Computed values

1. orthorhombic Fe2CoNi3(010) surface [#65], 20.9 Å thick layer: DFT-r2SCAN work function 4.68 eV
2. YPd2Sn, (110) thin film, approximately 7 Å thick, with Au on the outermost Pd sites: TASK work function 3.41 eV
3. Zr3Mn3Ge2Si, (10-10) thin film, approximately 11 Å thick, indexed in the ordered unit cell, with Ga on the outermost Ge sites: vdW-DF2 work function 3.53 eV
4. CaHfIr [P4/nmm], (100) surface, 4.5 Å film: vdW-DF-C09 work function 1.86 eV
5. rhombohedral CrNbCN(11-20) surface [#160], 6.1 Å thick layer: DFT-HSE06 (remark: doubtful: the run may have ended in a false, metastable or unconverged electronic or spin state) work function 3.77 eV
6. Ti5Rh4Pd [P4/mmm], (110) surface, 8.2 Å film: DFT-PBEsol work function 4.23 eV
7. FeRh4Si2 [R-3m], (10-11) surface, 10.4 Å film: DFT-r2SCAN work function 4.42 eV
8. monoclinic CoTe2(110) surface [#12], 10.0 Å thick layer: r2SCAN+rVV10 work function 4.93 eV
9. Hf5Zn3 [P4/mmm], (110) surface, 6.8 Å film: DFT-PBEsol work function 4.21 eV
10. monoclinic Ta10W(100) surface [#12], 11.7 Å thick layer: DFT-PBEsol work function 3.71 eV
11. L1₂-ordered Pt3Ag(311) surface, 7.1 Å thick layer: SOGGA work function 5.27 eV
12. VSe5, Mo on the vanadium site in a sheet, substituted fraction x = 1/6: DFT-HSE06 (remark: doubtful: this k-mesh is coarse for a metal) work function 4.36 eV
13. YPd2Au8 [C2/m], (100) surface, 21.6 Å film: DFT-r2SCAN work function 4.74 eV
14. IrCu, (110) film, about 8 Å thick ({110} on the underlying tetragonal axes), with Ru for the outermost Cu: DFT-r2SCAN work function 5.47 eV
15. tetragonal YC2(001) surface, 9.2 Å thick layer: DFT-HSE06 work function 4.11 eV
16. perovskite SrIrO3(001) surface [#62], 5.5 Å thick layer: DFT-PBEsol work function 4.26 eV [experiment: SrIrO3 (orthorhombic perovskite, Pnma): work function 5.3 eV (film, XPS secondary electron cut-off)]